Computed values

trigonal W2MnTe4Se2 [P3m1] by DFT (LDA) (remark: not the ground state) => net magnetic moment μ 0.27 μB per atom
YTiCl6 [Fm-3m] by DFT-PBEsol => net magnetic moment μ 0.12 μB per atom
tetragonal MnS (manganese monosulfide) [P42/mnm], 10 GPa by DFT-HSE06 => net magnetic moment μ 0.00 μB per atom
trigonal SrFe2Se6 [P-31m] by mTASK => net magnetic moment μ 0.58 μB per atom
Sr2ZrIrO6 [C2/m], at 2 GPa by DFT-r2SCAN => net magnetic moment μ 0.10 μB per atom
cubic Co2AlSi [Fm-3m], spin-polarized, FM by DFT-PBEsol => net magnetic moment μ 0.28 μB per atom
tetragonal Cs2CrClBr5 [I4mm], under biaxial strain of +2.4% in the (001) plane by rev-vdW-DF2+U => net magnetic moment μ 0.30 μB per atom
La2FeCoO6 [R-3], -2.25% uniaxial strain along [0001], other dimensions held by BLYP => net magnetic moment μ 0.50 μB per atom
orthorhombic YMnGe2 [Cmcm] by DFT-r2SCAN (remark: not the ground state) => net magnetic moment μ 0.82 μB per atom
orthorhombic MnCu5 [Amm2] by DFT-PBEsol (remark: not the ground state) => net magnetic moment μ 0.60 μB per atom
hexagonal CrSn2 [P6222], under biaxial strain of -0.75% in the (0001) plane by DFT-PBEsol => net magnetic moment μ 0.79 μB per atom
tetragonal Pb2NiO3F [P4/nmm] by rMGGAC => net magnetic moment μ 0.15 μB per atom
cubic NbCu3 [Pm-3m] by DFT-HSE06 (remark: doubtful) => net magnetic moment μ 0.71 μB per atom
Co2FeSi [P4/mmm] by BEEF-vdW => net magnetic moment μ 1.09 μB per atom; vs measured: Co2FeSi (L2_1 Heusler, Fm-3m): saturation moment per atom 1.492 μB (5 K, SQUID magnetometry)
RbPrSe2 [R-3m], at 2 GPa by LDA (VWN) => net magnetic moment μ 0.50 μB per atom
rutile VO2 [P42/mnm], -1.2% uniaxial strain along [110] by DFT-r2SCAN => net magnetic moment μ 0.33 μB per atom
tetragonal CuTa2O6 (copper(II) tantalate) [P-421m] by DFT-HSE06 => net magnetic moment μ 0.11 μB per atom
TaCoPt2Al4 [P4/mmm], on the lattice of TaCoNi2Al4 by MS-PBEl => net magnetic moment μ 0.10 μB per atom
tetragonal UCo2Ge2 [I4/mmm] by DFT-r2SCAN => net magnetic moment μ 0.79 μB per atom
orthorhombic Co2Ir3Al4 [Pmmm], ferromagnetic alignment by DFT-PBEsol => net magnetic moment μ 0.41 μB per atom
tetragonal Mg3MnN2O [P4/mmm] by r²SCAN+SOC => net magnetic moment μ 0.45 μB per atom
trigonal SrMn2Te3 [P-3m1] by MS2 (remark: not the ground state) => net magnetic moment μ 1.66 μB per atom
trigonal BaIrGeO6 [P312] by vdW-DF-C09 => net magnetic moment μ 0.17 μB per atom
monoclinic CaCuF6 [C2/m] by WC (remark: doubtful: the run may have ended in a false, metastable or unconverged electronic or spin state) => net magnetic moment μ 0.00 μB per atom